Simulation summary

| Crystal | Space group | Theory | Remark | Result | measured |
|---|---|---|---|---|---|
| LiCu₂P | P3̄m1 | DFT (r2SCAN) | - | ΔHf -0.33 eV/atom | - |
| SrMgF₄ (strontium magnesium fluoride) | Cmcm | DFT (r2SCAN) | - | net magnetic moment μ 0.00 μB/atom | - |
| Sr₂AlSi₂ | I4/mmm | DFT (PBEsol) | - | density ρ 3.08 g/cm3; electronic DOS g(EF) 0.54 per eV per atom | - |
| beta-brass (CuZn) | Pm-3m | r²SCAN+rVV10 | - | spectral width of the transparent region above the lowest plasmon frequency 0.01 eV; width of the hyperbolic energy window 0.00 eV; chroma C* 54; L* 95; a* -8; b* component in CIE L*a*b* color space 54 | - |
| KHg₂ScO₄ | C2/m | DFT (r2SCAN) | - | calculated energy gap 2.17 eV | - |
| Rh₂MnIn | Fm3̄m | DFT (r2SCAN) | - | average volume per atom 15.3 Å³/atom | - |
| YHg₃ | P6₃/mmc | r²SCAN+rVV10 | - | average volume per atom 22.9 Å³/atom | volume 22.56 Å³/atom (diffraction) |
| rocksalt niobium(IV) carbide | Fm3̄m | r²SCAN+rVV10 | - | average volume per atom 11.2 Å³/atom | volume 11.16 Å³/atom (diffraction) |
| PdCu₄Al₂ | C2/m | r²SCAN, from the optical spectrum | - | plasma frequency ωp of the free electrons 7.27 eV | - |
| CsLaO₂ | P6₃/mmc | hybrid DFT (HSE06) | - | ε_inf 3.65; min. optical phonon freq. 32 cm^-1; highest phonon frequency 453 cm^-1 | - |
| LiYZnAl | F4̄3m | DFT (r2SCAN) | - | average volume per atom 19.7 Å³/atom | - |
| ZnSe2O4 | P21/c | r²SCAN+rVV10 | - | density ρ 5.10 g/cm3; signed distance to the hull of all other phases (positive above) 99 meV per atom; cohesive energy 3.59 eV/atom | - |
| Rb₂Ti₆O₁₃ (rubidium hexatitanate) | C2/m | hybrid DFT (HSE06) | - | calculated direct band gap 4.56 eV; density ρ 4.07 g/cm3; signed distance to the hull of all other phases (positive above) -10 meV per atom | - |
| γ-cuprous iodide | F4̄3m | r²SCAN+D4 | - | ΔHf -0.17 eV/atom | formation enthalpy -67.8 kJ/mol, or -0.351 eV/atom (marshite, 298 K) |
| Ho₇In | Fm3̄m | DFT (r2SCAN) | - | density ρ 8.81 g/cm3; electronic DOS g(EF) 0.56 per eV per atom | - |
| Li₂CuP | P6₃/mmc | r²SCAN+rVV10 | - | density ρ 3.40 g/cm3; signed distance to the hull of all other phases (positive above) -47 meV per atom; cohesive energy 3.35 eV/atom; electronic DOS g(EF) 0.09 per eV per atom | - |
| Yb₂AlGe₂ | P4/mbm | DFT (r2SCAN) | - | net magnetic moment μ 0.00 μB/atom | - |
| Ti₃Mo₂Cd | P3̄m1 | DFT (r2SCAN) | - | calculated energy gap 0.00 eV | - |
| GaOCl (gallium oxychloride) | Pca2₁ | HSE06+D3 | - | calculated energy gap 4.37 eV | - |
| Ag₂AlBSe₄ | I4̄ | r²SCAN+rVV10 | - | lowest Γ-point optical vibrational wavenumber 20 cm^-1; wavenumber of the highest vibrational mode at the Brillouin zone center with TO–LO splitting 562 cm^-1 | - |
| CsBeNbO₄ | P2₁ | DFT (r2SCAN) | - | calculated direct band gap 4.71 eV | - |
| BaPbSn₄ | P6/mmm | DFT (r2SCAN) | - | calculated energy gap 0.00 eV | - |
| W₂Mn₂Al₁₁ | P1̄ | DFT (r2SCAN) | - | ΔHf -0.16 eV/atom | - |
| ice XI (water) | - | DFT (r2SCAN) | without LO-TO splitting | ω_max(Γ) 3424 cm^-1 | H2O (I41/amd): highest zone-centre phonon 3477 cm⁻¹ (powder, 100 K, Raman scattering) |